First-principles data

Crystal & Space group & Case & Method & Remark & Result & expt. \\
\hline
CrSBr & Pmmn & spins ferromagnetic & LDA (VWN) & - & maximum site-projected spin moment 2.737 μ_B & CrSBr (orthorhombic FeOCl-type, Pmmn): ordered moment = 3.09 μB (for Cr, 1.8 K, neutron powder diffraction) \\
V2Rh4O9 & Pbam & - & PBE+U & - & maximum site-projected spin moment 1.910 μ_B & - \\
Sr3MnTa2O9 & P-3m1 & - & DFT-r2SCAN & - & maximum site-projected spin moment 4.480 μ_B & - \\
FeAlO3 & R32 & at 6 GPa & DFT (LDA) & - & maximum site-projected spin moment 3.785 μ_B & - \\
La2ZnMo3O10 & I-4m2 & - & DFT-PBE & doubtful & maximum site-projected spin moment 0.634 μ_B & - \\
RbCr4F13 & I-4 & - & DFT-r2SCAN & - & maximum site-projected spin moment 2.860 μ_B & - \\
V3Ga2C & P4_132 & - & DFT-PBE & - & maximum site-projected spin moment 0.000 μ_B & - \\
LiLu4Mn3Sn4 & Cm & - & DFT-PBE & - & maximum site-projected spin moment 3.410 μ_B & - \\
Mn2PI & Cm & - & DFT-HSE06 & - & maximum site-projected spin moment 4.196 μ_B & - \\
grattarolaite (Fe3PO7) & R3m & - & PBE+U & - & maximum site-projected spin moment 4.260 μ_B & ordered moment = 4.3 μB (rhombohedral, non-centrosymmetric, powder, for Fe) \\
Sc2Co5B4 & Pbam & - & DFT-PBE & - & maximum site-projected spin moment 0.000 μ_B & - \\
R-phase BFO & - & +3.6% equibiaxial strain in (0001), other strain components zero & DFT-PBEsol & - & maximum site-projected spin moment 3.519 μ_B; total energy per atom referenced to zero strain 32.04 meV/atom; half-trace of the in-plane stress tensor (compression negative) 10.70 GPa; hole effective mass mh* harmonically averaged over directions 3.720 m_e & unstrained BiFeO3 (perovskite, R3c): ordered moment = 3.7 μB (for Fe, neutron diffraction) \\
Nb3Co2Si & Fd-3m & - & DFT-PBE & - & maximum site-projected spin moment 0.030 μ_B & - \\
CrZrO3 & Pnma & - & DFT-PBEsol & not the ground state & maximum site-projected spin moment 3.506 μ_B & - \\
Ba2MnTl2O6 & I4/mmm & - & DFT-r2SCAN & - & maximum site-projected spin moment 3.950 μ_B & - \\
Co3Sb4O6F6 & I-43m & - & DFT-r2SCAN & - & maximum site-projected spin moment 2.720 μ_B & - \\